[PBE] MgZrN2 (R-3m): lowest ω_opt(Γ) (< 0 if imaginary) = 153.8 cm-1
[HSE06@PBE] ZnO (P42/mnm), -0.75% uniaxial strain along [100]: calculated electronic band gap = 2.60 eV; vs measured: unstrained ZnO (P63mc): band gap 3.2 eV (300 K)
[PET-MAD-S 1.6 (machine-learned potential)] Al2Pb (P-3m1): average volume per atom = 21.9 Å3/atom
[PBE] Cd2AsBr, two-dimensional crystal, uniaxially strained in-plane by +2.4%, normal to a shortest lattice vector, remaining dimensions unchanged: total energy per atom referenced to zero strain = 2.355 meV per atom, 2D uniaxial stress σ (positive in tension) = 0.875 N/m
[PBEsol] CoNi4Si10 (#87), pressurized to 10 GPa: D(E) averaged from about 0.4 eV below to about 0.4 eV above E_F = 0.203 states/eV per atom
[LDA] NaSb2NbO6 (#99) (remark: doubtful: the gap is so narrow that the bands may be inverted): m_h* (harmonic average over directions) = 0.985 m_e
[PBEsol] AuCu3-type ThSn3: heat of formation = -0.52 eV/atom
[rev-vdW-DF2] CuSn2GeO4 (#8): mean distance between the copper site and the 4 closest atoms = 2.162 Å
[r2SCAN] ordered Zr1.5Ti0.5O3Se (#6): lattice constant a = 5.796 Å, cell parameter along the b axis = 3.535 Å, length of lattice vector c = 8.895 Å, theoretical density = 5.247 g/cm³, average nearest-neighbour interatomic distance = 2.103 Å, angle between the a and c axes of the conventional cell = 92.16 deg
[r2SCAN] Na3AgH4O4 (#8) (remark: doubtful: it includes the strain energy of another functional's geometry): heat of formation = -1.21 eV/atom
[PET-OMAD-S (machine-learned potential)] WPCl, two-dimensional crystal, +4% equibiaxial in-plane strain: total energy per atom referenced to zero strain = 32.83 meV per atom, mean in-plane 2D stress (positive = tensile) = 4.380 N/m
[MACE-MPA-0 (machine-learned potential)] Pb4CGe3 (#38) (remark: without LO-TO splitting): highest optical phonon frequency at Γ = 352 cm-1
[PBE] ScGa2Al3N6 (#8): mean distance between the scandium site and the 4 closest atoms = 2.076 Å
[r2SCAN] Ti4TaC2N3 (#160): heat of formation = -1.50 eV/atom
[rev-vdW-DF2] GeScSbSe4, two-dimensional crystal (remark: doubtful): CBM depth below vacuum = 5.29 eV
[PET-OMat-S+D3(BJ) (machine-learned potential)] LaCuS2 (P21/c), at 8 GPa: average volume per atom = 18.1 Å3/atom; vs measured: LaCuS2 (P21/c) at ambient pressure: volume 20.70 Å³/atom (diffraction)